Formula, Space group, expt., Theory, Atomic volume [Å^3/atom]
La₂ScAu, P4mm, -, PET-OMat-S (machine-learned potential), 28
GdLaON, P2/m, -, DFT (PBEsol), 16
Ba₂Au₂Sn, C2/m, -, DFT (r2SCAN), 30
YNiGe, P4/nmm, -, DFT (r2SCAN), 18
C49 hafnium disilicide, Cmcm, volume = 16.23 Å³/atom (diffraction), r2SCAN+SOC, 16
Nb₄Al₃, P6/mmm, -, hybrid DFT (HSE06), 17
As₂SSe₂, C2/m, -, SCAN+rVV10, 22
KCs₂P, Fm3̄m, -, DFT (PBEsol), 37